First-principles data

As<sub>2</sub>Li<sub>2</sub>PbSr (P-3m1, no. 164) by DFT (PBEsol) (remark: without LO-TO splitting) → highest optical phonon frequency at Γ 346 cm-1
Cu2SiS3 (Cmc21), +2.25% biaxial strain in the (010) plane by DFT (PBEsol) (remark: without LO-TO splitting) → highest optical phonon frequency at Γ 525 cm-1
In3AlP2As2 (R3m) by DFT (PBEsol) (remark: without LO-TO splitting) → highest optical phonon frequency at Γ 359 cm-1
MgAgBi (P63mc) by HSE06 hybrid DFT (remark: without LO-TO splitting) → highest optical phonon frequency at Γ 178 cm-1
Ba4BiAsO8 (Cmmm) by DFT (PBEsol) (remark: without LO-TO splitting) → highest optical phonon frequency at Γ 652 cm-1
Ge<sub>2</sub>Si<sub>3</sub>Sn (I-4m2, no. 119), at 1 GPa by r2SCAN meta-GGA (remark: without LO-TO splitting) → highest optical phonon frequency at Γ 467 cm-1
Ag<sub>4</sub>Hg (Immm, no. 71) by DFT-LDA (remark: without LO-TO splitting) → highest optical phonon frequency at Γ 176 cm-1
yttrium bromide (C2/m, no. 12) by rVV10 (remark: without LO-TO splitting) → highest optical phonon frequency at Γ 211 cm-1
Br<sub>6</sub>Na<sub>2</sub>SnSr (R3, no. 146), on the lattice of Na2CaSnBr6 by DFT (PBEsol) (remark: without LO-TO splitting) → highest optical phonon frequency at Γ 170 cm-1
strontium aluminate (C2, no. 5), +0.75% biaxial strain in the (010) plane by DFT (PBEsol) (remark: without LO-TO splitting) → highest optical phonon frequency at Γ 892 cm-1
In<sub>2</sub>N<sub>3</sub>Sc (Imm2, no. 44) by r2SCAN meta-GGA (remark: without LO-TO splitting) → highest optical phonon frequency at Γ 587 cm-1
ordered Cs<sub>0.5</sub>Rb<sub>0.5</sub>SrAs (P4mm, no. 99) by DFT (PBEsol) (remark: without LO-TO splitting) → highest optical phonon frequency at Γ 155 cm-1
Fe<sub>2</sub>RuZn<sub>3</sub> (P4/mmm, no. 123) by r2SCAN meta-GGA (remark: without LO-TO splitting) → highest optical phonon frequency at Γ 253 cm-1
FeGeIrRh (F-43m, no. 216) by SevenNet-0 (machine-learned potential) (remark: without LO-TO splitting) → highest optical phonon frequency at Γ 204 cm-1
γ-copper(I) iodide, at 0.5 GPa by DFT (PBEsol) (remark: without LO-TO splitting) → highest optical phonon frequency at Γ 149 cm-1; vs measured: CuI (F-43m) at ambient pressure: highest zone-centre phonon = 133 cm⁻¹ (single crystal, 80 K, Raman)
Ag2HgGeSSe3 (Cm), -0.5% biaxial strain in the (001) plane by PET-OMAD-S (machine-learned potential) (remark: without LO-TO splitting) → highest optical phonon frequency at Γ 339 cm-1
CuNiSrZn (R3m, no. 160) by DFT (PBEsol) (remark: without LO-TO splitting) → highest optical phonon frequency at Γ 249 cm-1
ClF<sub>2</sub>La (R-3m, no. 166) by PBEsol+D3 (remark: without LO-TO splitting) → highest optical phonon frequency at Γ 389 cm-1
AsFeTe (P2<sub>1</sub>/c, no. 14), -1% uniaxial strain along [010] by DFT (PBEsol) (remark: without LO-TO splitting) → highest optical phonon frequency at Γ 337 cm-1
Bi<sub>4</sub>O<sub>7</sub> (P-1, no. 2) by DFT (PBEsol) (remark: without LO-TO splitting) → highest optical phonon frequency at Γ 621 cm-1
Au<sub>3</sub>Pt (P4/mmm, no. 123) by MACE-MPA-0 (machine-learned potential) (remark: without LO-TO splitting) → highest optical phonon frequency at Γ 140 cm-1
HgMg<sub>2</sub>Se<sub>6</sub>Zn<sub>3</sub> (P3m1, no. 156) by DFT (PBEsol) (remark: without LO-TO splitting) → highest optical phonon frequency at Γ 322 cm-1
AgAcPH (P4/nmm) by DFT (PBEsol) (remark: without LO-TO splitting) → highest optical phonon frequency at Γ 912 cm-1
CoLa<sub>2</sub>Sn (R3m, no. 160), +0.8% biaxial strain in the (11-20) plane by DFT (PBEsol) (remark: without LO-TO splitting) → highest optical phonon frequency at Γ 191 cm-1
GaH<sub>5</sub>K<sub>2</sub> (P4/mmm, no. 123), on the lattice of K2AlH5 by DFT-LDA (remark: without LO-TO splitting) → highest optical phonon frequency at Γ 1510 cm-1
PtTe5 (Cmmm), at 4.5 GPa by r2SCAN+rVV10 (remark: without LO-TO splitting) → highest optical phonon frequency at Γ 168 cm-1
WPt5 (P-62m), +1% uniaxial strain along [1-100] by r2SCAN meta-GGA (remark: without LO-TO splitting) → highest optical phonon frequency at Γ 184 cm-1
Cr2InB (P63/mmc) by DFT (PBEsol) (remark: without LO-TO splitting) → highest optical phonon frequency at Γ 715 cm-1
CuKO (I4/mmm, no. 139) by r2SCAN meta-GGA (remark: without LO-TO splitting) → highest optical phonon frequency at Γ 608 cm-1
AlCuHg<sub>2</sub>S<sub>4</sub> (I-4, no. 82) by PET-OMAD-S (machine-learned potential) (remark: without LO-TO splitting) → highest optical phonon frequency at Γ 423 cm-1
CdAlSbSe (R3m), on the lattice of CdAlSbS by r2SCAN meta-GGA (remark: without LO-TO splitting) → highest optical phonon frequency at Γ 363 cm-1
Li2AlBSe4 (I-4) by HSE06 hybrid DFT (remark: without LO-TO splitting) → highest optical phonon frequency at Γ 582 cm-1